Simulation summary

## tetragonal TaNbPt6 [P4/mmm]
PET-OMat-S (machine-learned potential) results
B0: 258 GPa

## CdHgBr4 [C2/m]
PBE+D3(BJ) results
ε(0): 9.8

## hexagonal NaGa3Al [P6/mmm]
PET-MAD-S 1.6 (machine-learned potential) results
modulus of rigidity (Hill average): 11.39 GPa
VRH Young's modulus: 31.55 GPa
c11: 61.31 GPa
c12: 27.17 GPa
c13: 43.11 GPa
c33: 76.55 GPa

## trigonal SnSi4C5 [P3m1], -1% strain applied along the [1-100] axis
optB88-vdW results
electron band mass: 0.37 m_e

## orthorhombic SiGe9 [Imm2]
GFN1-xTB (tight binding) results
volume per atom: 24.1 A^3/atom

## Sc2Ge2Te5 [P-3m1], -0.75% biaxial strain in the (0001) plane
DFT-LDA results
volume per atom: 26.9 A^3/atom

## tetragonal Y2Sc5InN8 [P4/mmm]
PET-MAD-S 1.6 (machine-learned potential) results
remark: without LO-TO splitting
ω_max(Γ): 625 cm^-1

## tetragonal Cu2CdTiSe4 [I-42m]
DFT (r2SCAN) results
c33: 80.46 GPa
c44: 20.38 GPa
ν_VRH: 0.380
longitudinal wave velocity of the polycrystalline aggregate: 4.056 km s⁻¹
transverse wave speed cT in a polycrystalline solid: 1.787 km s⁻¹
Debye temperature from elastic constants: 210.2 K

## ferrite (Fe), (001) in-plane biaxial strain of +2%
DFT (r2SCAN) results
density of states within about 0.2 eV of the Fermi energy: 0.739 states/eV per atom
average band velocity magnitude at EF: 4.363 10⁵ m/s
spin polarization near EF: -67.30 %
max. atomic spin moment ms: 2.696 Bohr magnetons
lab value: unstrained Fe (Im-3m): ordered moment 2.2 μB (for Fe, polarized neutron diffraction)

## hexagonal Y2InGaO6 [P-6m2]
DFT (PBEsol) results
electron band mass: 0.37 m_e

## rhombohedral GaInAsSb [R3m]
DFT (PBE) results
remark: without LO-TO splitting
ω_max(Γ): 228 cm^-1

## cubic Laves phase ZrMo2
DFT (r2SCAN) results
volume per atom: 18.3 A^3/atom
lab value: volume 17.92 Å³/atom (diffraction)

## rhombohedral LaLuAl2O6 [R32]
DFT (PBE) results
remark: doubtful
electron band mass: 1.67 m_e

## trigonal HfW3Mo2N6 [P-3m1]
MACE-MPA-0 (machine-learned potential) results
B0: 381 GPa

## tetragonal AuNiVF6 [P42nm]
DFT (r2SCAN) results
max. atomic spin moment ms: 1.900 Bohr magnetons

## cubic Mg3ZnO4 [Pm-3m]
rigid-ion Morse (force field) results
B0: 173 GPa

## In2GaP2As [Imm2]
DFT (r2SCAN) results
lattice parameter along the a axis: 4.116 angstrom
b-axis length: 12.31 angstrom
lattice constant c: 5.838 angstrom
ρ: 4.898 g/cm³
average nearest-neighbor distance: 2.444 angstrom

## cubic MgZn2 [Fd-3m], keeping the MgCu2 lattice
SevenNet-0 (machine-learned potential) results
remark: without LO-TO splitting
ω_max(Γ): 387 cm^-1

## cubic NbTiCo4 [F-43m]
SevenNet-0 (machine-learned potential) results
lowest optical phonon frequency at Γ (imaginary shown as negative): 62.17 cm^-1

## monoclinic PtBrCl [Cc], (010) in-plane biaxial strain of +1%
rev-vdW-DF2 results
volume per atom: 25.5 A^3/atom

## tetragonal CdHgSe2 [P-4m2], (001) in-plane biaxial strain of +0.5%
DFT (PBEsol) results
lattice parameter along the a axis: 4.354 angstrom
lattice constant c: 6.054 angstrom
ρ: 6.813 g/cm³
average nearest-neighbor distance: 2.647 angstrom
shortest Cd nearest-neighbour distance: 2.642 angstrom
d_max from Cd to its first coordination shell: 2.642 angstrom

## cubic BaCl2 [Fm-3m]
TPSS results
modulus of rigidity (Hill average): 12.43 GPa
VRH Young's modulus: 32.69 GPa
c11: 51.64 GPa
c12: 18.42 GPa
c44: 10.22 GPa

## tetragonal TlGa2P3 [I-4m2]
DFT (PBE) results
volume per atom: 23.1 A^3/atom

## PtS [P42/mmc], +1% biaxial strain in the (100) plane
DFT (PBEsol) results
calculated VBM–CBM gap: 0.30 eV
lab value: unstrained PtS (P42/mmc): band gap 1.4 eV (powder, diffuse reflectance)